At the DFT (r2SCAN) level, As$_3$Ga$_3$Ge (space group #146) shows a density of 5.26 g/cm³ and an energy above competing phases of 40 meV/atom.
According to DFT (r2SCAN), BiHLa$_3$O$_3$SbTh (space group #25) has a shear modulus of 39 GPa and a Young's modulus of 102 GPa.
At the r2SCAN+U level, the (110) surface plane of lutetium nickel oxide (Lu$_2$Ni$_2$O$_7$) (space group #227) (spin-paired calculation) shows a surface energy of 2.0 J/m2.
At the DFT (r2SCAN) level, titanium tantalum nitride (TiTaN$_3$) (space group #148) shows a volume of 11 Å³/atom.
According to DFT (r2SCAN), orthorhombic PdSe2 (space group Pbca) has a volume of 23 Å³/atom. Experimentally, it has a volume of 21.20 Å³/atom (diffraction).
At the DFT (r2SCAN) level, the (11-21) surface plane of RbBaBi intermetallic (space group #189) (remark: may be polar) shows a surface energy of 0.4 J/m2.
According to DFT (r2SCAN), AlGe$_3$Mo$_3$Si$_2$ (space group #5) has a volume of 14 Å³/atom.
According to r2SCAN+rVV10, Ga3AlAs4 (space group I-42m) has a net magnetic moment of 0.0 μB/atom.
According to DFT-PBEsol, sodium lanthanum ruthenium oxide (NaLa$_3$RuO$_6$) (space group #167) has a formation energy of -2.7 eV/atom.
At the DFT (r2SCAN) level, the (010) surface of MgCdP4 (space group Pc) shows a surface energy of 0.9 J/m2.
At the DFT (r2SCAN) level, scandium titanium beryllium germanide (ScTiBe$_2$Ge$_2$) (space group #164) shows a bulk modulus of 115 GPa.
According to r2SCAN+U, Ca2VO3 (space group P-3m1) has a volume of 12 Å³/atom.
According to DFT (r2SCAN), the (011) surface of LiTl2IrO6 (space group P21/c) has a surface energy of 0.7 J/m2.
According to DFT (r2SCAN), K2US4 (space group I4/mmm) has a calculated Kane energy of the transition across the least direct gap of 0.00 eV.
At the r2SCAN+rVV10 level, silicon phosphide (SiP) (space group #190) shows a formation energy of -0.2 eV/atom. In experiments on SiP (Cmc21), the formation enthalpy is -15 kcal/mol.
At the r2SCAN+rVV10 level, Al2GeSe (space group I-42d) shows a bulk modulus of 65 GPa.